Calculated properties

Pt5RuGe2Si [Pm], biaxially strained by -2% in the (100) plane | PET-OMat-S (machine-learned potential) | V/N: 15.3 Å³ per atom
indium telluride (In7Te10) [R32] | PBE | V/N: 39.2 Å³ per atom; vs lab value: volume 35.52 Å³/atom (diffraction)
gallium aluminum nitride (Ga2AlN3) [P3m1] | HSE06@PBE | calculated band gap E_g: 3.69 eV; vs lab value: Ga2AlN3 (alloy, P63mc): band gap 4.09 eV (film, photoluminescence peak)
lead bismuth tantalum oxide (Pb2BiTaO6) [Amm2] | LDA | average electron effective mass: 0.58 mₑ